## CuFeBr$_{2}$I$_{2}$ in P1, substitutional S on the I site (site 1 of 2), 1/8 substitution
HSE results
a: 6.298 Å
lattice parameter b: 6.250 Å
c-axis length: 6.920 Å
mean dopant–neighbour distance over the 2 closest atoms: 2.169 Å
volumetric strain based on volume per atom: -2.418 %

## K2AuSb in Cmcm
r²SCAN results
a: 10.47 Å
lattice parameter b: 7.896 Å
c-axis length: 6.575 Å
observed: a = 10.45 Å (single crystal, single-crystal X-ray diffraction, on the paper's own axes)

## Pd$_{3}$NiCu$_{2}$ in P4/mmm
GGA-PBEsol results
a: 2.924 Å
c-axis length: 9.042 Å

## NbS2Br2, Te substituting for Br in a sheet, 1 in 12
HSE results
a: 6.671 Å
lattice parameter b: 11.38 Å
thickness between the outermost atoms: 4.055 Å
mean dopant–neighbour distance over the 2 closest atoms: 2.888 Å
relative variation of the area per atom: 0.466 %

## ordered In$_{0.75}$Al$_{0.25}$N in Pmn2$_{1}$
r²SCAN results
a: 3.418 Å
lattice parameter b: 12.08 Å
c-axis length: 5.479 Å

## Ba4SrGaAl5 in P-6m2, Zn substituting for Ga, 1 in 4
r²SCAN results
a: 6.026 Å
c-axis length: 11.00 Å
mean dopant–neighbour distance over the 5 closest atoms: 3.562 Å
volumetric strain based on volume per atom: 0.152 %

## Mg$_{3}$Cd$_{3}$Zn$_{2}$S$_{8}$ in P-4, substitutional Ag on the Mg site (site 1 of 2), 1/6 substitution
r²SCAN results
a: 5.640 Å
c-axis length: 11.48 Å
mean dopant–neighbour distance over the 4 closest atoms: 2.502 Å
volumetric strain based on volume per atom: 0.059 %

## CsTlIn$_{2}$I$_{4}$ in P2/m, substitutional Rb on the Cs site, 1/4 substitution
r²SCAN results
a: 8.794 Å
lattice parameter b: 5.074 Å
c-axis length: 8.822 Å
mean dopant–neighbour distance over the 6 closest atoms: 3.623 Å
volumetric strain based on volume per atom: -1.002 %

## BaLa$_{2}$ZnO$_{5}$ in I4/mcm, substitutional Pb on the Ba site, 1/4 substitution
HSE results
a: 6.914 Å
c-axis length: 11.59 Å
mean dopant–neighbour distance over the 10 closest atoms: 2.977 Å
volumetric strain based on volume per atom: 0.590 %

## AlGaN2 in P3m1, Si substituting for Ga, 1 in 9
r²SCAN results
a: 3.145 Å
c-axis length: 5.097 Å
mean dopant–neighbour distance over the 4 closest atoms: 1.773 Å
volumetric strain based on volume per atom: -0.025 %

## CoAu2CuSn4 in P2/m, Cd substituting for Cu, 1 in 4
r²SCAN results
a: 5.333 Å
lattice parameter b: 4.224 Å
c-axis length: 7.235 Å
mean dopant–neighbour distance over the 8 closest atoms: 2.843 Å
volumetric strain based on volume per atom: 2.471 %

## AuAl in Pnma
r²SCAN results
remark: doubtful: the k-mesh, or the interpolation on it, may be too coarse
a: 6.224 Å
lattice parameter b: 3.540 Å
c-axis length: 6.254 Å

## ScPt2Zn3 in P6/mmm, Ti substituting for Sc, 1 in 6
r²SCAN results
a: 5.084 Å
c-axis length: 4.287 Å
mean dopant–neighbour distance over the 6 closest atoms: 2.910 Å
volumetric strain based on volume per atom: -0.688 %

## rhombohedral LaAlO$_{3}$, substitutional Mo on the Al site, 1/8 substitution
r²SCAN results
a: 5.431 Å
c-axis length: 13.20 Å
mean dopant–neighbour distance over the 6 closest atoms: 2.054 Å
volumetric strain based on volume per atom: 3.031 %

## Te6Se17IO6 in P1
GGA-PBEsol results
a: 7.657 Å
lattice parameter b: 10.19 Å
c-axis length: 10.34 Å

## In$_{2}$Al$_{2}$As$_{3}$Sb in P3m1, substitutional S on the Sb site, 1/4 substitution
r²SCAN results
a: 4.216 Å
c-axis length: 13.98 Å
mean dopant–neighbour distance over the 4 closest atoms: 2.582 Å
volumetric strain based on volume per atom: -1.232 %